1. Cu3SbSe3 (space group P2_12_12_1): r²SCAN+rVV10 volume 20.9 Å3/atom; vs experiment: Cu3SbSe3 (Pnma): volume 20.70 Å³/atom (diffraction)
2. AgScS2 (space group R3m): r²SCAN volume 20.9 Å3/atom
3. Fe4O9Ti2 (space group P1): r²SCAN+U volume 10.5 Å3/atom
4. AgInMg2Se4 (space group Pmn2_1): r²SCAN volume 27.1 Å3/atom
5. MnFeCo6 (space group P4/mmm): r²SCAN volume 11.3 Å3/atom
6. GeSe4Zn2 (space group I-4): r²SCAN volume 23.9 Å3/atom
7. Ca2HgO3 (space group R-3m): HSE06 volume 16.0 Å3/atom
8. AlFe4Si3 (space group R3): r²SCAN volume 11.3 Å3/atom